Benchmark for NiAs-type SnCu (P63/mmc)

Lattice constant c: measured: 5.096 Å (NiAs type); 5.08 Å (NiAs type) | calculated: PBEsol 4.984 Å; r2SCAN 5.008 Å; PBE 5.07 Å; LDA 4.936 Å
Lattice constant a: measured: 4.19 Å (NiAs type); 4.198 Å (NiAs type); 4.2 Å (NiAs type (B8)) | calculated: LDA 4.076 Å; PBEsol 4.119 Å; PBE 4.198 Å; r2SCAN 4.141 Å
Volume: measured: 19.33 Å³/atom (diffraction) | calculated: PW91 19.36 Å³/atom; PBE+D3(BJ) 18.99 Å³/atom; PBEsol 18.3 Å³/atom; the learned potential PET-MAD, at its own relaxed structure and not DFT's 18.69 Å³/atom; CHGNet 0.3.0 (machine-learned potential) 19.42 Å³/atom; MACE-MPA-0 (machine-learned potential) 19.37 Å³/atom; SCAN 18.3 Å³/atom; HSE06 18.91 Å³/atom; PBE 19.35 Å³/atom; r2SCAN 18.59 Å³/atom; PET-OMAD-S (machine-learned potential) 18.25 Å³/atom; LDA 17.76 Å³/atom; SevenNet-l3i5 (machine-learned potential) 19.3 Å³/atom; BLYP 21.08 Å³/atom